Calculated properties

When TaZr2N3 [I4/mmm, No. 139] (ε_[100] = +3%, uniaxial) is calculated with DFT (r2SCAN), the unit cell dimension c is 13.53 Å, the density ρ is 9.599 g cm⁻³, the mean nearest-neighbour distance is 2.227 Å, the minimum first-shell distance around Ta is 2.237 Å, the first-shell Ta bond distance (max.) is 2.278 Å and the avg. transverse strain εT is -0.956 %.
When Sb8Te9 [R-3m, No. 166] (ε_[11-20] = +1%, uniaxial) is calculated with PBE+D3(BJ), the unit cell dimension c is 99.98 Å, the density ρ is 6.604 g cm⁻³, the mean nearest-neighbour distance is 3.019 Å, the minimum first-shell distance around Te is 3.000 Å, the first-shell Te bond distance (max.) is 3.164 Å and the avg. transverse strain εT is -0.352 %. When unstrained Sb8Te9 (R-3m) is measured, a = 4.274, c = 102.69 Å (293 K, diffraction).
When Al3B3N4P2 [P3m1, No. 156] is calculated with PBE+D3(BJ) (remark: doubtful: the cell may not be fully relaxed), the unit cell dimension c is 25.73 Å and the density ρ is 1.996 g cm⁻³.
We ran DFT-PBE on AlH3 [R-3c] (-1% uniaxial strain along [0001]) and found that its unit cell dimension c is 11.71 Å, its density ρ is 1.463 g cm⁻³, its mean nearest-neighbour distance is 1.720 Å, its minimum first-shell distance around Al is 1.720 Å, its first-shell Al bond distance (max.) is 1.720 Å and its avg. transverse strain εT is 0.290 %. In experiments on unstrained AlH3 (hexagonal, R-3c), c = 11.81 Å. In experiments on unstrained AlH3 (α, R-3c), the density is 1.477 g/cm³.
We ran DFT-PBEsol on InAlO3 [R32] (+1% biaxial strain in the (10-10) plane) and found that its unit cell dimension c is 13.72 Å, its density ρ is 5.909 g cm⁻³, its mean nearest-neighbour distance is 1.973 Å, its minimum first-shell distance around In is 2.073 Å, its first-shell In bond distance (max.) is 2.303 Å and its relative change in the (10-10) interplanar spacing is -0.794 %.
We ran DFT-PBEsol on defect chalcopyrite HgAl2Se4 ((110)-plane biaxial strain: -1.5%) and found that its unit cell dimension c is 10.62 Å, its density ρ is 5.445 g cm⁻³, its mean nearest-neighbour distance is 2.434 Å, its minimum first-shell distance around Se is 2.395 Å, its first-shell Se bond distance (max.) is 2.653 Å and its relative change in the (110) interplanar spacing is 1.072 %. Measurements on HgAl2Se4 (spinel, Fd-3m) find a density of 6.06 g/cm³ (metastable high-pressure phase, X-ray density). Measurements on unstrained HgAl2Se4 (I-4) find c = 10.74 Å.
When InTe [P6_3/mmc, No. 194] (ε_[11-20] = -0.8%, uniaxial) is calculated with PBE+D3(BJ), the unit cell dimension c is 17.61 Å, the density ρ is 5.704 g cm⁻³, the mean nearest-neighbour distance is 2.821 Å, the minimum first-shell distance around Te is 2.855 Å, the first-shell Te bond distance (max.) is 2.859 Å and the avg. transverse strain εT is 0.196 %. Experiment gives unstrained InTe (I4/mcm) a density of 6.29 g/cm³ (298 K).
We ran DFT-PBEsol on monoclinic WO3 [P2_1/c, No. 14] ((100)-plane biaxial strain: +2.4%) and found that its unit cell dimension c is 7.881 Å, its density ρ is 6.778 g cm⁻³, its mean nearest-neighbour distance is 1.817 Å and its minimum first-shell distance around O is 1.777 Å. When WO3 (monoclinic, P21/c) is measured, a = 7.297, b = 7.528, c = 7.68 Å (powder, P21/n setting, XRD Rietveld refinement, on the paper's own axes). When unstrained WO3 (P21/c) is measured, the density is 7.16 g/cm³ (specific gravity).
We ran DFT-PBEsol on WGe2 [I4/mmm, No. 139] ((100)-plane biaxial strain: +0.5%) and found that its unit cell dimension c is 8.237 Å, its density ρ is 12.12 g cm⁻³, its mean nearest-neighbour distance is 2.684 Å, its minimum first-shell distance around W is 2.696 Å, its first-shell W bond distance (max.) is 2.779 Å and its relative change in the (100) interplanar spacing is -0.331 %. Experimentally, WGe2 (MoSi2 type, I4/mmm) has a = 3.32, c = 8.192 Å (Ge-rich limit of homogeneity range, quenched from 77 kbar synthesis, X-ray powder diffraction). Experimentally, unstrained WGe2 (MoSi2 type, I4/mmm) has a density of 12.1 g/cm³ (X-ray density, Ge-rich limit of homogeneity range, X-ray powder diffraction).
When hcp Ru [P63/mmc] (-0.8% biaxial strain in the (10-10) plane) is calculated with DFT-PBE, the unit cell dimension c is 4.256 Å, the density ρ is 12.33 g cm⁻³, the mean nearest-neighbour distance is 2.644 Å, the minimum first-shell distance around Ru is 2.644 Å, the first-shell Ru bond distance (max.) is 2.727 Å and the relative change in the (10-10) interplanar spacing is 0.539 %. Measurements on unstrained Ru (hcp, P63/mmc) find a = 2.7, c = 4.27 Å (298 K). Measurements on unstrained Ru (hexagonal close packed, P63/mmc) find a density of 12.2 g/cm³.
When Cu2InAlO4 [P-3m1, No. 164] ((10-10)-plane biaxial strain: +1%) is calculated with DFT-PBEsol, the unit cell dimension c is 11.63 Å, the density ρ is 5.830 g cm⁻³, the mean nearest-neighbour distance is 1.899 Å, the minimum first-shell distance around Al is 1.972 Å, the first-shell Al bond distance (max.) is 2.006 Å and the relative change in the (10-10) interplanar spacing is -0.959 %.
When wurtzite AlN [P63mc] (-0.8% biaxial strain in the (10-10) plane) is calculated with DFT-PBEsol, the unit cell dimension c is 4.944 Å, the density ρ is 3.289 g cm⁻³, the mean nearest-neighbour distance is 1.884 Å, the minimum first-shell distance around N is 1.884 Å, the first-shell N bond distance (max.) is 1.895 Å and the relative change in the (10-10) interplanar spacing is 0.523 %. As measured, unstrained AlN (2H, P63mc) has a = 3.11, c = 4.98 Å. As measured, unstrained AlN (P63mc) has a density of 3.3 g/cm³ (ceramic, 99% purity).
When Ti2InC MAX phase (ε_[11-20] = +2.25%, uniaxial) is calculated with DFT-PBEsol, the unit cell dimension c is 13.97 Å, the density ρ is 6.210 g cm⁻³, the mean nearest-neighbour distance is 2.325 Å, the minimum first-shell distance around Ti is 2.100 Å, the first-shell Ti bond distance (max.) is 2.127 Å and the avg. transverse strain εT is -0.422 %. Experimentally, unstrained Ti2InC (211 MAX phase, hexagonal, P63/mmc) has a = 3.133, c = 14.1 Å (powder, 300 K, synchrotron XRD). Experimentally, unstrained Ti2InC (P63/mmc) has a density of 6.19 g/cm³ (X-ray diffraction).
We ran DFT-PBE on rutile (TiO2) ((100)-plane biaxial strain: -3%) and found that its unit cell dimension c is 2.875 Å, its density ρ is 4.259 g cm⁻³, its mean nearest-neighbour distance is 1.933 Å, its minimum first-shell distance around O is 1.933 Å, its first-shell O bond distance (max.) is 2.008 Å and its relative change in the (100) interplanar spacing is 3.583 %. As measured, unstrained TiO2 (rutile, P42/mnm) has a = 4.594, c = 2.959 Å and a density of 4.24 g/cm³.
When Nb2O5 [Pmmn, No. 59] is calculated with DFT (LDA), the unit cell dimension c is 3.896 Å and the density ρ is 4.646 g cm⁻³. When Nb2O5 (phase not stated) is measured, the density is 4.55 g/cm³.
When Sr2NbTiO6 [P4/mmm, No. 123] ((100)-plane biaxial strain: +3%) is calculated with DFT (LDA), the unit cell dimension c is 8.087 Å, the density ρ is 5.388 g cm⁻³, the mean nearest-neighbour distance is 2.123 Å, the minimum first-shell distance around O is 1.939 Å, the first-shell O bond distance (max.) is 2.029 Å and the relative change in the (100) interplanar spacing is -1.380 %.